DFT results

formula & symmetry & case & functional & remark & result & experimental value \\
\hline
tantalum tungsten molybdenum selenide (TaWMo2Se8) & Cm & under uniaxial strain of +0.75% in the [001] direction & PBE+D3(BJ) & - & volume 20 Å³ per atom & - \\
potassium lanthanum tin oxide (KLaSn2O6) & P4/mmm & - & SevenNet-l3i5 (machine-learned potential) & - & lowest optical phonon at the zone centre (negative if imaginary) 38.64 cm⁻¹ & - \\
B1 hafnium nitride & - & - & DFT-PBE & without LO-TO splitting & highest zone-center phonon frequency 473 cm⁻¹ & - \\
copper chromium fluoride (CuCrF4) & I41md & - & PBE+U & - & formation energy -2.4 eV per atom & - \\
strontium calcium titanium oxide (SrCaTi2O6) & I-42m & (001)-plane biaxial strain: -3.6%, cell clamped out of plane & DFT (r2SCAN) & - & static dielectric constant 93 & unstrained Sr0.5Ca0.5TiO3 (alloy): static permittivity = 236 (ceramic, at 1.2 GHz) \\
Ca3BN3 & P4/mmm & - & MACE-MPA-0 (machine-learned potential) & - & volume 15 Å³ per atom & volume = 14.78 Å³/atom (diffraction) \\
SiGe & P-3m1 & - & hybrid DFT (HSE06) & - & calculated band gap 0.8 eV & Si0.5Ge0.5 (alloy, amorphous): optical gap = 1.45 eV (film, hydrogenated a-Si,Ge:H, about 50 at.% Ge, glow discharge, Tauc plot) \\
hafnium cobalt nickel silicide (HfCoNiSi2) & C2 & - & SevenNet-0 (machine-learned potential) & - & volume 14 Å³ per atom & - \\
potassium yttrium tin oxide (KYSn2O6) & Amm2 & external pressure of 5 GPa & DFT (r2SCAN) & - & hole mass (harmonic mean over directions) 1.581 m_e & - \\
calcium zirconium titanium oxide (Ca2ZrTiO6) & R3m & - & DFT-PBEsol & - & density 4.121 g/cm³; mean distance to the nearest neighbour 2.026 Å; lattice constant a 5.595 Å; lattice constant c 14.06 Å; shortest distance from Ti to another atom 1.877 Å & - \\
scandium gallium aluminum nitride (Sc4GaAl2N7) & R3m & at the lattice parameters of Sc4InAl2N7 & DFT-PBE & - & mean distance to the nearest neighbour 2.197 Å; mean distance from the Ga site to its 6 nearest neighbours 2.193 Å & - \\
BaSrHf2O6 & P4/mmm & +2% biaxial strain in the (100) plane, other dimensions held & DFT-PBEsol & doubtful & hole mass (harmonic mean over directions) 1.226 m_e; energy relative to the unstrained cell 13.80 meV/atom & - \\